Calculated properties

At the DFT-r2SCAN level, AgNiO₃ in Cmmm shows a volume per atom of 10.3 Å³/atom.
According to r2SCAN+U+rVV10, BiCo₂GaO₅ in P1 has a volume per atom of 12.0 Å³/atom.
At the r2SCAN+U level, FeScRuO5 in C2/m shows a volume per atom of 11.4 Å³/atom.
At the DFT-r2SCAN level, Mn₃PdP₄ in P2₁/m shows a volume per atom of 12.9 Å³/atom.
At the DFT-r2SCAN level, CaMgRh2O5 in Pnnm shows a volume per atom of 10.7 Å³/atom.
According to r2SCAN+rVV10, ZrSeS₂ in P2₁/m has a volume per atom of 22.3 Å³/atom.
At the DFT-PBEsol level, Sr4CoPd3As4 in P63/mmc shows a volume per atom of 22.5 Å³/atom.
At the r2SCAN+rVV10 level, KMn₂AsTe in I4mm shows a volume per atom of 25.9 Å³/atom.
According to DFT-r2SCAN, Sc₄C₂OCl₂ in P6₃mc has a volume per atom of 16.3 Å³/atom.
According to DFT-r2SCAN, PdPt₇ in Fm-3m (non-spin-polarized) has a volume per atom of 15.2 Å³/atom.
At the DFT-r2SCAN level, BaLu₂S₄ in Pnma shows a volume per atom of 24.6 Å³/atom. Experiment gives it a volume of 24.44 Å³/atom (293 K, diffraction).
According to DFT-r2SCAN, SrMo2O7 in P21/c has a volume per atom of 15.8 Å³/atom.
According to DFT-r2SCAN, PbFe4PoO9 in Pmc21 has a volume per atom of 13.7 Å³/atom.
According to DFT-r2SCAN, Fe₄Pt₅ in I4/mmm has a volume per atom of 14.2 Å³/atom.
At the DFT-r2SCAN level, MnCu3 in Pm-3m shows a volume per atom of 12.4 Å³/atom.
At the r2SCAN+rVV10 level, Sb₄As₂Te₃ in P3m1 shows a volume per atom of 29.3 Å³/atom.
At the r2SCAN+rVV10 level, NiCoMoS4 in I-42d shows a volume per atom of 15.4 Å³/atom.
According to DFT-r2SCAN, La₃Ag₃Al₂ in P2₁/m has a volume per atom of 25.2 Å³/atom.
At the DFT-r2SCAN level, AlHf₂O₃ in Cmcm shows a volume per atom of 15.0 Å³/atom.
According to r2SCAN+rVV10, CoRhZrTe₆ in Pm has a volume per atom of 25.4 Å³/atom.
At the r2SCAN+rVV10 level, CuCoCr₂Te₆ in P-62m shows a volume per atom of 25.5 Å³/atom.
According to r2SCAN+rVV10, ZrTa2O7 in Pnna has a volume per atom of 12.2 Å³/atom.
According to r2SCAN+rVV10, SiO₂ in C2/m (non-spin-polarized) has a volume per atom of 13.8 Å³/atom. Experimentally, SiO2 (P3221) has a volume of 12.56 Å³/atom (diffraction).
According to DFT-r2SCAN, Co₂NiCuBe₃ in I4mm has a volume per atom of 9.3 Å³/atom.